{"formula": "monoclinic SiGe2S6", "sg": "C2", "xc": "WC", "remark": "doubtful: it includes the strain energy of another functional's geometry", "enthalpy of mixing ΔH_mix from the P3221 end members SiS2 and GeS2 [meV atom⁻¹]": -1.691}
{"formula": "AsSbSTe2", "case": "point defect v_{S}^0 in a sheet, with +1.5% equibiaxial in-plane strain applied to a 35-atom cell", "xc": "HSE06@PBE", "remark": "doubtful", "ionization potential (IP) [eV]": 5.15}
{"formula": "rhombohedral GaAlO3", "sg": "R-3", "xc": "HSE06@PBE", "calculated band gap [eV]": 5.87, "measured": "GaAlO3 (alloy, R-3c): band gap 6.45 eV (film, XPS energy-loss onset)"}
{"formula": "TiPtSe4", "sg": "P-3m1", "xc": "PBE+D3(BJ)", "lattice parameter along the a axis [angstrom]": 3.637, "cell length c [angstrom]": 10.82}
{"formula": "HfTa2Si9C12", "sg": "P31m", "xc": "GFN1-xTB (tight binding)", "atomic volume [Å3/atom]": 12.2}
{"formula": "tetragonal MoGeSi (100) surface", "sg": "I4mm", "case": "4.9 Å thick", "xc": "PBEsol", "mean NN distance [angstrom]": 2.583, "slab thickness between the outermost nuclei [angstrom]": 3.308, "shortest interatomic distance [angstrom]": 2.559}
{"formula": "tetragonal Cs4LiFeBr8", "sg": "P4/mmm", "case": "point defect v_{Cs}^0, 28-atom supercell", "xc": "PBEsol", "remark": "doubtful: the moment doesn't fit the electron count, so bands are partly filled on this k-mesh", "net spin magnetic moment per cell [μ_B]": 6.502, "maximum local spin moment [μ_B]": 2.617}
{"formula": "rhombohedral InAlPAs (11-20) surface", "sg": "R3m", "case": "6.1 Å thick", "xc": "RPBE", "remark": "doubtful: it includes the strain energy of another functional's geometry", "γ_surf [J/m2]": 0.50}
{"formula": "orthorhombic Ga4AlP5", "sg": "Imm2", "xc": "PBE", "calculated band gap [eV]": 1.63}
{"formula": "orthorhombic Y2Sc3N5", "sg": "Immm", "case": "point defect C_{N} (next to 4 Sc and 2 Y), 1-in-15 replacement", "xc": "r2SCAN", "substitutional energy [eV]": 4.26}
{"formula": "chalcopyrite ZnSnAs2", "sg": "I-42d", "case": "(110) surface, 4.1 Å film", "xc": "r2SCAN", "γ_surf [J/m2]": 0.56}
{"formula": "rock salt tin(II) telluride", "case": "point defect Ge_{Sn}, 1-in-16 replacement", "xc": "revPBE", "remark": "doubtful: the k-points may have missed a band edge, or a crossing of bands", "calculated highest occupied to lowest unoccupied eigenvalue gap [eV]": 0.098}
{"formula": "monoclinic Co2InSb", "sg": "P2_1", "xc": "PET-OMat-S (machine-learned potential)", "E_form [eV atom⁻¹]": 0.13}
{"formula": "monoclinic Sc3Al2N5", "sg": "C2/m", "xc": "PBE", "hole conductivity effective mass (directional harmonic mean) [mₑ]": 0.428}
{"formula": "hexagonal TiMoTe4", "sg": "P-6m2", "case": "point defect I_{Te} (next to 3 Mo), 1-in-16 replacement", "xc": "LDA", "remark": "doubtful: it includes the strain energy of another functional's geometry", "substitutional energy [eV]": 0.06}
{"formula": "tetragonal RbKCl2", "sg": "P4/mmm", "xc": "PET-OMat-S (machine-learned potential)", "atomic volume [Å3/atom]": 35.3}
{"formula": "monoclinic NaLaZnCd3P4", "sg": "Pm", "xc": "LDA", "hole conductivity effective mass (directional harmonic mean) [mₑ]": 0.201}
{"formula": "rhombohedral HfNbCN (11-20) surface", "sg": "R3m", "case": "6.4 Å thick", "xc": "MACE-MPA-0 (machine-learned potential)", "γ_surf [J/m2]": 2.55}
{"formula": "Fe6PtNi", "sg": "P4/mmm", "xc": "PBE", "density of states within about 0.4 eV of the Fermi energy [states/eV per atom]": 0.900, "spin polarisation of the electronic states near the Fermi level [%]": -62.33, "maximum local spin moment [μ_B]": 2.857}
{"formula": "monoclinic ZrHf5C3N3", "sg": "Cm", "xc": "PBEsol", "calculated band gap [eV]": 0.00}
{"formula": "orthorhombic InGa2As3", "sg": "Imm2", "xc": "PBE", "E_form [eV atom⁻¹]": -0.32}
{"formula": "alpha-cristobalite silica (100) surface", "case": "5.1 Å thick", "xc": "PBE", "mean NN distance [angstrom]": 1.647, "slab thickness between the outermost nuclei [angstrom]": 2.171, "shortest interatomic distance [angstrom]": 1.634}
{"formula": "monoclinic GeSiO4", "sg": "C2", "xc": "LDA", "atomic volume [Å3/atom]": 14.2}
{"formula": "rhombohedral BTO", "sg": "R3m", "case": "vanadium on the titanium site, 1-in-7 replacement", "xc": "PBE", "remark": "doubtful", "net spin magnetic moment per cell [μ_B]": 1, "maximum local spin moment [μ_B]": 0.818}
{"formula": "triclinic CdZnBr4", "sg": "P-1", "xc": "PBE+D3(BJ)", "calculated band gap [eV]": 2.85}
{"formula": "rhombohedral Y2ScAlO6", "sg": "R-3", "xc": "PBE", "hole conductivity effective mass (directional harmonic mean) [mₑ]": 0.993, "Voigt–Reuss–Hill shear modulus [GPa]": 77.22, "Hill-averaged Young's modulus [GPa]": 196.2, "C11 [GPa]": 315.5, "C12 [GPa]": 126.7, "C13 [GPa]": 51.78}
{"formula": "CaCu5-type LaCu5", "case": "point defect Au_{Cu} (8-fold site), x_Au = 6.67%", "xc": "PBEsol", "density of states within about 0.4 eV of the Fermi energy [states/eV per atom]": 0.603}
{"formula": "copper", "xc": "vdW-DF", "density of states within about 0.4 eV of the Fermi energy [states/eV per atom]": 0.269}
{"formula": "trigonal ScGaN2 (11-20) surface", "sg": "P3m1", "case": "8.4 Å thick", "xc": "LAK", "electron affinity (EA) [eV]": 2.38}
{"formula": "HfReSi", "sg": "P31m", "case": "neutral Si vacancy (9-fold site), 27-atom cell", "xc": "vdW-DF-cx", "density of states within about 0.4 eV of the Fermi energy [states/eV per atom]": 0.448}
{"formula": "gallium nitride", "case": "point defect H_{i}^0, 36-atom supercell", "xc": "PBEsol", "maximum change in position of a host atom [angstrom]": 0.464}
{"formula": "rhombohedral InAl4P3As2", "sg": "R3m", "xc": "PBE", "hole conductivity effective mass (directional harmonic mean) [mₑ]": 0.304, "Voigt–Reuss–Hill shear modulus [GPa]": 40.42, "Hill-averaged Young's modulus [GPa]": 102.0, "C11 [GPa]": 132.2, "C12 [GPa]": 44.31}